Computed values

[DFT (LDA)] zinc-blende indium(III) phosphide (No. 216), at 4 GPa: mean electron effective mass = 0.07 m_e; vs measured: InP (F-43m) at ambient pressure: electron mass = 0.079 m_e
[DFT-PBE] ordered In0.5Ga0.5N (No. 156), +1.2% biaxial strain in the (0001) plane: mean electron effective mass = 0.06 m_e
[AM05] spinel magnesium orthogermanate, +1.5% biaxial strain in the (001) plane: mean electron effective mass = 0.31 m_e
[DFT-r2SCAN] calcium molybdenum oxide (No. 141): mean electron effective mass = 1.20 m_e
[DFT-PBEsol] B3 beryllium selenide, -2.25% biaxial strain in the (001) plane, other dimensions held: mean electron effective mass = 0.33 m_e
[DFT-PBE] cassiterite (stannic oxide), +2.25% biaxial strain in the (001) plane, other dimensions held (remark: doubtful: the gap is so narrow that the bands may be inverted): mean electron effective mass = 0.14 m_e; vs measured: unstrained SnO2 (P42/mnm): electron mass = 0.3 m_e (density-of-states)
[RPBE] rock-salt BaS (Fm-3m), +1.5% biaxial strain in the (111) plane, other dimensions held: mean electron effective mass = 0.47 m_e
[DFT-PBEsol] dolomite CaMgC2O6 (R-3), -3% biaxial strain in the (0001) plane, other dimensions held (remark: doubtful): mean electron effective mass = 2.02 m_e
[rev-vdW-DF2] AlBNAs (R3m): mean electron effective mass = 0.35 m_e
[rev-vdW-DF2] Rb2Sb2Al2O7 (No. 164): mean electron effective mass = 0.74 m_e
[DFT-PBEsol] zinc-blende aluminium phosphide, +2% uniaxial strain along [001], other dimensions held: mean electron effective mass = 0.32 m_e
[DFT-PBEsol] antifluorite dirubidium telluride (No. 225): mean electron effective mass = 0.29 m_e
[MS2] LiMgAs (F-43m), at 10 GPa: mean electron effective mass = 0.29 m_e
[DFT-PBEsol] Hg2ZnS3 (No. 156) (remark: doubtful: the gap is so narrow that the bands may be inverted): mean electron effective mass = 0.03 m_e
[DFT-PBEsol] c-boron nitride, -2% biaxial strain in the (001) plane: mean electron effective mass = 0.38 m_e
[DFT-PBE] YAlN2 (P4/nmm) (remark: doubtful): mean electron effective mass = 0.24 m_e
[DFT-r2SCAN] ordered Ga0.5Sc0.5N (No. 160): mean electron effective mass = 0.23 m_e
[PBE+SOC] trimagnesium diphosphide (No. 164): mean electron effective mass = 0.34 m_e
[DFT (LDA)] Al2BP3 (I-4m2), -0.5% uniaxial strain along [100]: mean electron effective mass = 0.33 m_e
[PBE+D3(BJ)] rock-salt BaTe (Fm-3m), -1.5% uniaxial strain along [110] (remark: doubtful): mean electron effective mass = 0.37 m_e
[DFT (LDA)] hexagonal lanthanum oxysulphide (No. 164), +2.4% biaxial strain in the (0001) plane: mean electron effective mass = 0.98 m_e
[DFT-PBEsol] wurtzite aluminium nitride, +1.5% uniaxial strain along [1-100]: mean electron effective mass = 0.29 m_e
[DFT (LDA)] zirconium oxide sulfide (No. 198): mean electron effective mass = 0.83 m_e
[DFT-PBEsol] half-Heusler TiNiSi, +1.2% uniaxial strain along [001] (remark: doubtful): mean electron effective mass = 0.88 m_e